Computed values

[r2SCAN] yttrium(III) phosphate (space group P-4m2, No. 115), spin-restricted: volume per atom = 15.9 Å3/atom; vs measured: YPO4 (I41/amd): volume = 11.94 Å³/atom (diffraction)
[r2SCAN] Ag3AuTe2 (space group I4132): volume per atom = 23.9 Å3/atom; vs measured: volume = 23.37 Å³/atom (diffraction)